double perovskite Cs2NaYCl6: theory against experiment

### Volume
| source | value | notes |
|---|---|---|
| optB88-vdW | 30.47 Å³/atom | calculated |
| SevenNet-0 (machine-learned potential) | 32.52 Å³/atom | calculated |
| r²SCAN | 30.92 Å³/atom | calculated |
| PET-OMAD-S+D3(BJ) (machine-learned potential) | 28.76 Å³/atom | calculated |
| PET-OMAD-S (machine-learned potential) | 30.29 Å³/atom | calculated |
| PBE | 32.36 Å³/atom | calculated |
| PET-OMat-S (machine-learned potential) | 32.4 Å³/atom | calculated |
| PET-MAD-S 1.6 (machine-learned potential) | 31.01 Å³/atom | calculated |
| r2SCAN+rVV10 | 30.12 Å³/atom | calculated |
| PBE0 | 31.81 Å³/atom | calculated |
| HSE06 | 31.78 Å³/atom | calculated |
| LDA | 28.03 Å³/atom | calculated |
| the RPA on the volume (on PBEsol's orbitals) | 30.45 Å³/atom | calculated |
| PBEsol | 30.24 Å³/atom | calculated |
| lab | 30.97 Å³/atom | diffraction |

### Formation energy
| source | value | notes |
|---|---|---|
| r2SCAN+rVV10 | -2.542 eV/atom | calculated |
| LDA | -2.364 eV/atom | calculated |
| r²SCAN | -2.476 eV/atom | calculated |
| PBE0 | -2.329 eV/atom | calculated |
| PBE | -2.196 eV/atom | calculated |
| HSE06 | -2.315 eV/atom | calculated |
| PBEsol | -2.196 eV/atom | calculated |
| SevenNet-0 (machine-learned potential) | -2.227 eV/atom | calculated |
| lab | -2400 kJ/mol, or -2.5 eV/atom | formation enthalpy, ideal cryolite (elpasolite), cubic, single crystal, 298 K, solution calorimetry with thermochemical cycle |

### Lattice constant a
| source | value | notes |
|---|---|---|
| PBEsol | 10.65 Å | calculated |
| PBE | 10.9 Å | calculated |
| HSE06 | 10.83 Å | calculated |
| r²SCAN | 10.73 Å | calculated |
| lab | 10.732 Å | elpasolite (cubic K2NaAlF6 type), powder X-ray diffraction |
| lab | 10.732 Å | X-ray powder diffraction |
| lab | 10.74 Å | diffraction |

### Highest zone-center phonon (calculated without LO-TO splitting)
| source | value | notes |
|---|---|---|
| PBE | 270.6 cm⁻¹ | calculated |
| r2SCAN+rVV10 | 295 cm⁻¹ | calculated |
| PBEsol | 285.1 cm⁻¹ | calculated |
| lab | 285 cm⁻¹ | Raman spectroscopy |